rev-vdW-DF2 gives In$_2$SbI (P$\bar{6}$m2, hexagonal) an average volume per atom of 39.0 Å³ per atom.

GFN1-xTB (tight binding) predicts that wurtzite SiGe (P63mc) (-1.2% biaxial strain in the (11-20) plane) (remark: without LO-TO splitting) has an ω$_{max}$(Γ) of 343 cm^-1. As measured, Si0.5Ge0.5 (diamond-type random alloy, Fd-3m) has a highest zone-centre phonon of 490 cm⁻¹ (film, 300 K, Raman scattering).

r2SCAN0 predicts that AlGa$_2$As$_3$ (P$\bar{4}$m2, tetragonal) ((110) in-plane biaxial strain of +1.5%) has a computed band gap of 2.39 eV.

r2SCAN gives Mo$_3$ZrN$_4$ (P$\bar{3}$m1, trigonal) (pressure: 9 GPa) a cell parameter a of 2.872 Å, a lattice parameter c of 11.44 Å, a D$_{calc}$ of 8.841 g/cm^3, an average nearest-neighbor distance of 2.166 Å, a minimum first-shell coordination distance d$_{min}$ of Mo of 2.144 Å and a distance from Mo to its farthest first-shell neighbor of 2.180 Å.

rigid-ion Morse (force field) gives TiLi$_2$O$_3$ (C2/m, monoclinic) (C2/m configuration, 39% heteroatomic pairs) (remark: doubtful: it relaxed to a cell whose proportions differ from the given one's by over 8%) an average volume per atom of 10.4 Å³ per atom. When TiLi2O3 (C2/c) is measured, the volume is 8.86 Å³/atom (diffraction).

HSE06@PBE predicts that HfO$_2$ (Pca2$_1$, orthorhombic) has a computed direct gap E$_g$,dir of 6.646 eV. As measured, HfO2 (monoclinic, P21/c) has a smallest direct gap of 5.61 eV (powder, 300 K, diffuse reflectance).

PBEsol gives ordered Ga$_{0.25}$In$_{0.75}$N (P3m1, trigonal) (+5.4% shear, axes [11$\bar{2}$0] and [0001]) an E$_{strain}$ of 6.733 meV/atom and a shearing stress (τ) of 2.764 GPa.

PBEsol gives Y$_2$NBr$_3$ (Ibam, orthorhombic) a hole effective mass m$_h$* harmonically averaged over directions of 0.600 m₀.

PBEsol predicts that CdZnSe2 (P3m1) (remark: doubtful: the differences between the cells may be largely numerical noise or rounding) has a hole effective mass m$_h$* harmonically averaged over directions of 0.194 m₀.

PET-OMAD-S (machine-learned potential) gives Ti$_4$SiC (Imma, orthorhombic) a heat of formation of -0.31 eV/atom.

optB86b-vdW predicts that VNCl (Cmmm) (at 6 GPa) has a total magnetic moment per atom of 0.16 μB/atom.

WC predicts that Sc2V2PtCu (P4/mmm) (at 4 GPa) has a density of states within about 0.2 eV of the Fermi energy of 0.905 states/eV per atom.

r2SCAN gives Ta$_2$I (C2/m, monoclinic) a heat of formation of 0.50 eV/atom.

r2SCAN gives HgVLu (I4mm, tetragonal) (remark: not the ground state) a computed band gap of 0.00 eV.

PET-OMat-S (machine-learned potential) gives SnPb (Pm$\bar{3}$m, cubic) a heat of formation of 0.07 eV/atom.

PW91 predicts that Cu2ScAlO4 (P-3m1) has a heat of formation of -2.19 eV/atom.

r2SCAN gives BiCu3S3 (R-3) a computed direct gap E$_g$,dir of 0.987 eV. When BiCu3S3 (P212121) is measured, the smallest direct gap is 1.18 eV (film, 80 K, optical absorption onset).

LDA predicts that ordered ZrI$_{1.5}$Br$_{1.5}$ (Pm, monoclinic) (remark: doubtful: it includes the strain energy of another functional's geometry) has a heat of formation of -1.54 eV/atom.

PBE0 predicts that MgGeN2 (P3m1) (-2.25% biaxial strain in the (0001) plane) has a computed direct gap E$_g$,dir of 2.324 eV. As measured, MgGeN2 (Pna21) has a band gap of 4.28 eV (film, optical transmittance).

rVV10 gives Pt$_3$TiSe$_4$Te$_4$ (P3m1, trigonal) a density of states within about 0.4 eV of the Fermi energy of 0.353 states/eV per atom.

PW91 gives Ti$_2$ZrPb$_3$O$_9$ (P4mm, tetragonal) a hole effective mass m$_h$* harmonically averaged over directions of 0.494 m₀.

PET-MAD-S 1.6+D3(BJ) (machine-learned potential) gives K2Te (Fm-3m) an average volume per atom of 43.9 Å³ per atom. Experiment gives K2Te (Fm-3m) a volume of 46.50 Å³/atom (diffraction).

PBEsol gives Ni$_9$Fe$_2$Mn (P$\bar{3}$m1, trigonal) (under uniaxial strain of +3% in the [11$\bar{2}$0] direction) a cell parameter a of 4.937 Å, a lattice parameter c of 6.025 Å, a D$_{calc}$ of 8.892 g/cm^3, an average nearest-neighbor distance of 2.459 Å, a minimum first-shell coordination distance d$_{min}$ of Ni of 2.456 Å and a distance from Ni to its farthest first-shell neighbor of 2.566 Å.

PBEsol gives ScTaSbP (P-6m2) (P-6m2 order with 5% unlike pairs) a heat of formation of -0.83 eV/atom.

PBEsol+D3(BJ)-ATM gives AlSb (F-43m) (-0.8% biaxial strain in the (001) plane) a computed direct gap E$_g$,dir of 1.720 eV. In the lab, unstrained AlSb (F-43m) shows a smallest direct gap of 2.15 eV.

SCAN gives Na$_3$SbAs$_2$Cl$_2$ (Fmm2, orthorhombic) (pressure: 3 GPa) a computed band gap of 0.00 eV.

SevenNet-0 (machine-learned potential) gives sphene (TiCaSiO$_5$) (C2/c, monoclinic) ((100) in-plane biaxial strain of +1.5%) an E$_{strain}$ of 4.844 meV/atom and an average in-plane normal stress (+ tensile, − compressive) of 4.259 GPa.

PBE+D3(BJ) predicts that 2H-WSe$_2$ ((0001) in-plane biaxial strain of +1.2%) has an average volume per atom of 20.2 Å³ per atom. Experimentally, unstrained WSe2 (P63/mmc) has a volume of 20.26 Å³/atom (diffraction).

SevenNet-0 (machine-learned potential) predicts that Hg$_3$Ni$_4$Si$_3$ (Pm, monoclinic) (remark: doubtful: it relaxed to a cell whose proportions differ from the given one's by over 8%) has a lowest optical phonon frequency at Γ (imaginary shown as negative) of 36.86 cm^-1.

PBEsol predicts that SbBN$_2$ (R3m, rhombohedral) ((0001) in-plane biaxial strain of -0.8%) has a cell parameter a of 2.862 Å, a lattice parameter c of 17.56 Å, a D$_{calc}$ of 6.424 g/cm^3, an average nearest-neighbor distance of 1.724 Å, a minimum first-shell coordination distance d$_{min}$ of B of 1.535 Å and a distance from B to its farthest first-shell neighbor of 1.698 Å.

HSE06@PBE gives GaInO$_3$ (I4/mcm, tetragonal) a computed band gap of 1.81 eV. When GaInO3 (β-Ga2O3 type, C2/m) is measured, the band gap is 3.3 eV (approximate).

PBE predicts that SnMgN$_2$ (R$\bar{3}$m, rhombohedral) has a lowest optical phonon frequency at Γ (imaginary shown as negative) of 69.22 cm^-1.